Calculated properties

formula & symmetry & case & measured & functional & calculated band gap [eV] \\
\hline
BiCuO$_3$ & - & (001)-oriented film, about 13 Å thick (on the ordered crystal's own axes), with Sb for the outermost Bi & - & HSE & 1.66 \\
PtGaGe & F-43m & (110) surface, 10.5 Å film & - & r²SCAN & 0.00 \\
Ge$_4$Ga$_4$Bi$_4$Se$_3$S & P3m1, #156 & - & - & HSE06+D3 & 0.54 \\
Nb$_2$Ti$_2$CN$_3$(010) surface & C2/m, #12 & 7.6 Å film & - & HSE & 0.00 \\
Mo$_3$W$_2$Se$_{10}$ & Cm, #8 & - & Mo0.6W0.4Se2 (alloy, P63/mmc): smallest direct gap = 1.55 eV (single crystal, 300 K, A exciton transition energy, exciton binding not added, piezoreflectance) & r2SCAN+rVV10 & 1.03 \\
In$_6$Ni$_3$Pd & P3m1, #156 & - & - & r²SCAN & 0.00 \\
AuCa$_2$O$_2$Br(11-20) surface & R-3m, #166 & 7.5 Å film & - & HISS+SOC & 3.88 \\
RuLiRbF$_6$ & P312, #149 & - & - & HSEsol & 2.45 \\
K$_3$BAs$_2$(110) surface & C2/c, #15 & 6.3 Å film & - & HISS & 1.89 \\
CoTiSi$_4$(11-20) surface & R-3m, #166 & 3.6 Å film & - & SCAN+rVV10 & 0.00 \\
Sn$_2$Rh$_2$Sr(101) surface & I4/mmm, #139 & 12.3 Å film & - & HSE & 0.00 \\
LiO & P4$_2$/mnm, #136 & - & LiO (P63/mmc): optical gap = 3.0 eV (powder, 295 K, UV/Vis diffuse reflectance) & LDA & 3.09 \\